First-principles data

crystal  space group  case  theory  remark  result  experiment
nickel tungstate  No. 13  -1.5% biaxial strain in the (001) plane  mBJ  -  theoretical VBM–CBM gap 2.68 eV  unstrained NiWO4 (monoclinic wolframite, P2/c): band gap = 3.0 eV (powder, 300 K, optical absorption)
LiHNb₂O₆  No. 146  at 3 GPa  DFT (PBEsol)  doubtful  me* 1.54 mₑ  -